DFT results

r²SCAN+U run on monoclinic WMn2Ca3O9 (space group P21/c) finished: magnetic polarization J = 0.54 T
r²SCAN+U run on PbMnPuO5 (space group P-1) finished: magnetic polarization J = 0.65 T
DFT-r2SCAN run on tetragonal In2ZrSc (space group P4/mmm) finished: magnetic polarization J = 0.071 T, spin polarization at E_F = 21 %
DFT-r2SCAN run on rhombohedral NpMnLi2O6 (space group R3) finished: magnetic polarization J = 0.45 T
DFT-r2SCAN run on monoclinic Ag2CoSc8 (space group C2/m) finished: magnetic polarization J = 0.044 T, spin polarization at E_F = 64 %
DFT-r2SCAN run on rhombohedral Pu3YLi4S8 (space group R-3m) finished: magnetic polarization J = 0.51 T
DFT-r2SCAN run on SrEuAmNbO6 (space group P-1) finished: magnetic polarization J = 1.04 T
DFT-r2SCAN run on Eu5Nb4O15 (space group P-3m1) finished: magnetic polarization J = 0.26 T, spin polarization at E_F = 49 %
DFT-r2SCAN run on Ti6Fe5Ge (space group Immm) finished: magnetic polarization J = 0.19 T, spin polarization at E_F = 18 %
r²SCAN+rVV10 run on monoclinic Hg2Ag3Cl8 (space group C2/m) finished: magnetic polarization J = 0.016 T, spin polarization at E_F = -49 %
DFT-r2SCAN run on monoclinic Ga2InBa3O8 (space group C2/m) finished: magnetic polarization J = 0.053 T
DFT-r2SCAN run on K4Ba3PaO8 (space group C2/m) finished: magnetic polarization J = 0.037 T
DFT-r2SCAN run on Eu2(CO3)3 (space group C2) finished: magnetic polarization J = 0.70 T
r²SCAN+rVV10 run on monoclinic PuLaBr5 (space group P21/m) finished: magnetic polarization J = 0.31 T
r²SCAN+U run on monoclinic MoAcBa2O6 (space group P21/c) finished: magnetic polarization J = 0.070 T
DFT-r2SCAN run on CePu2O6 (space group P-3m1) finished: magnetic polarization J = 0.78 T
r²SCAN+U+rVV10 run on monoclinic FeMg5Cl12 (space group C2/m) finished: magnetic polarization J = 0.12 T
r²SCAN+U run on triclinic PtCoSr2O6 (space group P-1) finished: magnetic polarization J = 0.48 T, spin polarization at E_F = -99 %
DFT-r2SCAN run on tetragonal Fe5SiB2 (space group I4/mcm) finished: magnetic polarization J = 1.66 T, spin polarization at E_F = -38 %; vs expt.: saturation moment per atom = 1.169 μB (tetragonal Cr5B3-type, powder, 10 K, M(H) magnetisation)
r²SCAN+rVV10 run on trigonal PdS2O6F2 (palladium(II) fluorosulfate) (space group P-3) finished: magnetic polarization J = 0.16 T
r²SCAN+U+rVV10 run on rhombohedral Co2CeCsBr8 (space group R-3) finished: magnetic polarization J = 0.21 T
r²SCAN+rVV10 run on trigonal NpInNaCl6 (space group P-31c) finished: magnetic polarization J = 0.13 T
DFT-r2SCAN run on monoclinic Pd8Fe2Mg (space group C2/m) finished: magnetic polarization J = 0.61 T, spin polarization at E_F = -57 %
r²SCAN+rVV10 run on monoclinic C6H4CuN2O10 (space group C2/c) finished: magnetic polarization J = 0.053 T